First-principles data

BiSI (bismuth sulfide iodide) (#12) | rVV10 | E_form -0.65 eV atom⁻¹; vs experimental value: BiSI (Pnma): formation enthalpy -121.2 kJ/mol (powder, 298 K, EMF with an ionic-liquid electrolyte)
Li2BaZrO4 (#121) | DFT (r2SCAN) | average volume per atom 14.1 Å³/atom
HfTiS4 (#164), (0001) plane strained biaxially by +1.2% | rev-vdW-DF2 | calculated minimum direct band gap 0.376 eV
Ti3InB (#221) | hybrid DFT (HSE06) | Poisson's ratio from the Hill-averaged bulk and shear moduli 0.191 | polycrystalline longitudinal sound velocity 7.145 km/s | vt (polycrystal) 4.416 km/s | Debye temperature from elastic constants 576.9 K